{"compound": "TaRh5", "space_group": "Cmmm", "method": "PET-OMat-S (machine-learned potential)", "incompressibility [GPa]": 242}
{"compound": "LaBi3Mo4N12", "space_group": "C2", "method": "r2SCAN meta-GGA", "me* [mₑ]": 1.26}
{"compound": "Sr2UMnO6", "space_group": "Fm-3m", "method": "HSE06 hybrid DFT", "magnetization M [μ_B/atom]": 0.30}
{"compound": "BiSeI (bismuth selenoiodide)", "space_group": "P21/m", "method": "rev-vdW-DF2", "V/N [Å^3/atom]": 35.7, "experiment": "BiSeI (Pnma): volume = 32.34 Å³/atom (293 K, diffraction)"}
{"compound": "CsMnBr3 (cesium manganese tribromide)", "space_group": "P63/mmc", "system": "ε_biax = +2% in the (0001) plane", "method": "r2SCAN meta-GGA", "remark": "not the ground state", "me* [mₑ]": 1.52}
{"compound": "LaAlRu2O6", "space_group": "R3", "method": "r2SCAN meta-GGA", "theoretical min. direct gap [eV]": 0.480}
{"compound": "Ti4MoGeSi2", "space_group": "Cmcm", "method": "DFT (PBEsol)", "heat of formation [eV/atom]": -0.55}
{"compound": "TaVSi2As2", "space_group": "P4mm", "system": "+1.2% biaxial strain in the (110) plane", "method": "r²SCAN+SOC", "mean density of states in a window of roughly ±0.2 eV centred on EF [states/eV per atom]": 0.228}
{"compound": "Ni5O8", "space_group": "F-43m", "method": "r²SCAN+rVV10", "remark": "doubtful", "heat of formation [eV/atom]": -1.02}
{"compound": "Ca2FeO3Cl", "space_group": "P4/nmm", "system": "ε_biax = -1% in the (001) plane", "method": "DFT (PBEsol)", "magnetization M [μ_B/atom]": 0.56}
{"compound": "SnPb3", "space_group": "Pmmn", "method": "TPSS", "mean density of states in a window of roughly ±0.2 eV centred on EF [states/eV per atom]": 0.238}
{"compound": "RbAlP", "space_group": "C2/m", "system": "uniaxially strained by -0.8% along [010]", "method": "DFT (PBEsol)", "me* [mₑ]": 0.43}